formula  space group  case  theory  calculated smallest direct gap [eV]  lab value
SnSiO4  C2/c  -  HSE06@PBE  4.434  -
ScPb2BiO6  Pmm2  on the lattice of ScPb2NbO6  r2SCAN meta-GGA  0.377  -
rhombohedral ordered KCl₀.₅Br₀.₅  R3̄m  ε_biax = +2.25% in the (0001) plane  SCAN  5.263  -
orthorhombic Ge₂NCl  Pmn2₁  -  GLLB-SC  1.593  -
tetragonal ordered Zr₀.₇₅Hf₀.₂₅O₂  P4/mmm  at 4.5 GPa  HSE06@PBE  5.462  -
14H-SiC  P3m1  -  PBE0@PBE  4.597  SiC (cubic, F-43m): smallest direct gap 6.0 eV (300 K)
orthorhombic PbZnO₂  Pmma  -  HSE06 hybrid DFT  2.069  -
trigonal ordered WS₀.₂₅Se₁.₇₅  P3m1  -  rev-vdW-DF2  1.055  -
Na2HfMoO6  R3  +1.5% uniaxial strain along [1-100]  DFT (PBEsol)  1.539  -
GeBi₂Te₄  -  atomically thin sheet, -1% uniaxial strain along the shortest lattice vector  HSE06 hybrid DFT  1.512  -
CdZnS2  P-4m2  +1% biaxial strain in the (110) plane, other dimensions held  PBE+D3  1.388  -
cubic Sr₂CaMoO₆  Fm3̄m  at 4.5 GPa  HSE06@PBE  3.974  Sr2CaMoO6 (P21/c) at ambient pressure: band gap 2.7 eV (powder, diffuse reflectance)
orthorhombic BiPSe₄  Cmcm  -  PBE0@PBE  1.794  -
LaBiAl2O6  Fm-3m  -  PBE0@PBE  4.462  -
ordered AlSe₀.₅S₀.₅  -  atomically thin sheet  DFT (PBEsol)  2.729  -
tetragonal ordered Sn₀.₅Ge₀.₂₅Si₀.₂₅O₂  I4̄  -  HSE06@PBE  3.460  -